Simulation summary

1. (10-1)-oriented Ba<sub>15</sub>GdMgSc<sub>15</sub>O<sub>40</sub> surface (No. 1): r²SCAN γ<sub>surf</sub> 1.04 J/m²
2. Tl<sub>4</sub>TiS<sub>4</sub> (No. 14): r2SCAN+rVV10 ΔE<sub>f</sub> -0.83 eV/atom
3. Cs2Rb2Ge2Ta2Si2O15 (C2): r²SCAN magnetic moment per atom 0.00 μB/atom
4. (011)-oriented CsMoTcO<sub>7</sub> surface (No. 28): r2SCAN+U+rVV10 γ<sub>surf</sub> 0.17 J/m²
5. Lu<sub>2</sub>Zn<sub>6</sub>Th<sub>2</sub>O<sub>6</sub>S<sub>7</sub> (No. 38): r²SCAN magnetic moment per atom 0.00 μB/atom
6. Zr<sub>11</sub>VO<sub>24</sub> (No. 1): r2SCAN+U (remark: the magnetic order is undecided) magnetic moment per atom 0.03 μB/atom
7. Ba<sub>3</sub>Nb<sub>32</sub>VO<sub>56</sub> (No. 1): r²SCAN ΔE<sub>f</sub> -2.73 eV/atom
8. KMgZrF<sub>7</sub> (No. 14): a hybrid's calculation of manganese's light (HSE06 ΔSCF on r2SCAN+U's structure, scaled to measurement) Mn²⁺ emission energy 2.24 eV
9. BCN (Pm): r2SCAN+rVV10 magnetic moment per atom 0.00 μB/atom
10. BaCHF<sub>2</sub> (No. 147): r2SCAN+rVV10 ΔE<sub>f</sub> -2.56 eV/atom
11. (100)-oriented GdLuO<sub>3</sub> surface (No. 62): r²SCAN γ<sub>surf</sub> 1.30 J/m²
12. calcite-type AlBO<sub>3</sub>: r²SCAN magnetic moment per atom 0.00 μB/atom